Computed values

[DFT-HSE06] NaAs (P4/mmm): calculated band gap = 0.00 eV
[HSE06@PBE] H2CdGeO4 (Pm), +1% biaxial strain parallel to (001): calculated band gap = 2.95 eV
[HSE06@PBE] WMoSe2Te2 (P-6m2), +1% biaxial strain parallel to (0001) (remark: doubtful: the step to a band edge, which was taken from another method's bands, may not hold here): calculated band gap = 1.14 eV
[DFT-PBE] Ba2Ni2OS2F2 (I4/mmm): calculated band gap = 0.00 eV
[DFT-PBEsol] BaCaW2O8 (I-4), external pressure of 10 GPa: calculated band gap = 4.05 eV
[AM05] double perovskite La2CrFeO6 (R-3) (remark: not the ground state): calculated band gap = 0.00 eV
[DFT-HSE06] Y2CaSe4 (Fd-3m): calculated band gap = 3.11 eV
[PW91] Cr2PBi (P-6m2): calculated band gap = 0.00 eV
[GW (G0W0@PBE)] wurtzite AlN (P63mc), +1.5% biaxial strain in the (0001) plane, other dimensions held: calculated band gap = 5.13 eV; vs experiment: unstrained AlN (wurtzite, P63mc): band gap = 6.2 eV (300 K, direct)
[HSE06@PBE] RbAu3Se2 (P-3m1), -0.75% uniaxial strain along [0001]: calculated band gap = 2.32 eV
[DFT (LDA)] AgZn (Fd-3m), at the lattice parameters of AgCd: calculated band gap = 0.00 eV; vs experiment: unstrained AgZn (phase not stated): band gap = 0 eV (metallic, no gap)
[r2SCAN+rVV10] WZrS2Te2 (P3m1): calculated band gap = 0.00 eV
[WC] GaSc3O6 (R-3), external pressure of 6 GPa: calculated band gap = 4.22 eV
[AM05] paraelectric lithium metatantalate, external pressure of 8 GPa: calculated band gap = 3.29 eV; vs experiment: LiTaO3 (R3c) at ambient pressure: band gap = 4.53 eV (powder, diffuse reflectance)
[revTPSS] CeOCl (P4/nmm): calculated band gap = 0.00 eV; vs experiment: band gap = 3.05 eV (optical)
[DFT-PBEsol] ordered Zr0.5Ti4.5Ge3 (Amm2): calculated band gap = 0.00 eV